Crystal; Space group; System; Functional; Volume [Å³ per atom]; experiment
hexagonal HfBe2; P6/mmm, No. 191; -; r2SCAN; 13; -
trigonal MgZn2N2; P-3m1, No. 164; -; r2SCAN; 11; -
orthorhombic KAgSe; Cmcm, No. 63; spin-paired calculation; r2SCAN+rVV10; 28; KAgSe (P4/nmm): volume 25.84 Å³/atom (diffraction)
rhombohedral Rh4GaSi3; R3, No. 146; -; r2SCAN; 13; -
rhombohedral Hf8Zr4CN7; R3m, No. 160; spin-paired calculation; r2SCAN; 14; -
cubic Ta3In; Fm-3m, No. 225; -; r2SCAN; 19; -
monoclinic RhBi2; -; -; r2SCAN+rVV10; 24; volume 24.14 Å³/atom (diffraction)
orthorhombic MgGa2SiN4; Pmn21, No. 31; -; PBEsol; 11; -
tetragonal Sm2Au2Cd; P4/mbm, No. 127; -; r2SCAN+rVV10; 24; -
monoclinic SiO2; Cm, No. 8; -; r2SCAN; 19; volume 18.43 Å³/atom (298 K, diffraction)
hexagonal LuH3; -; -; HSE06; 9; -
CaGeO3; C2/c; -; r2SCAN; 14; CaGeO3 (Pnma): volume 10.32 Å³/atom (diffraction)
monoclinic Zr30Nb6C35Cl; Cm, No. 8; spin-paired calculation; r2SCAN; 13; -
monoclinic NaCuO2; C2/m, No. 12; -; r2SCAN; 11; volume 11.45 Å³/atom (diffraction)
V9Zn; Cmmm; -; r2SCAN; 13; -
TiTaSnC; P63mc; -; r2SCAN; 15; -
monoclinic Hg3TeS2; C2, No. 5; -; r2SCAN; 28; -
monoclinic CuMg2V2O8; P21/c, No. 14; -; r2SCAN+U+rVV10; 11; -
half-Heusler MnNiSb; -; -; r2SCAN; 17; volume 17.16 Å³/atom (diffraction)
tetragonal CoZn3; I4/mmm, No. 139; -; r2SCAN; 13; -
Sn3O4; P21/c; -; HSE06; 17; -
Tb2Ir2Hg; C2/c; -; PBEsol; 21; -
orthorhombic Be2AsN3; Cmc21, No. 36; -; HSE06; 8; -
hexagonal Sr4Pd5Zn3; P-6m2, No. 187; -; r2SCAN; 24; -
tetragonal Ce4AsS3; I4/mmm, No. 139; -; r2SCAN+rVV10; 25; -
monoclinic PbZn16Ti7O32; C2, No. 5; -; r2SCANh; 11; -
tetragonal CaLa2Bi2; P4/mbm, No. 127; -; PBEsol; 33; -
Li2Sm2Zn15; R-3m; -; r2SCAN; 16; -
Mn2Ir; I4/mmm; -; r2SCAN; 14; -
LiNbO3-type PbZnO3; R3c; -; r2SCAN; 12; -
tetragonal AgAl3Sb2Te2; P-4m2, No. 115; -; r2SCAN; 30; -
orthorhombic Mg3CdO4; Pmn21, No. 31; -; r2SCAN; 13; -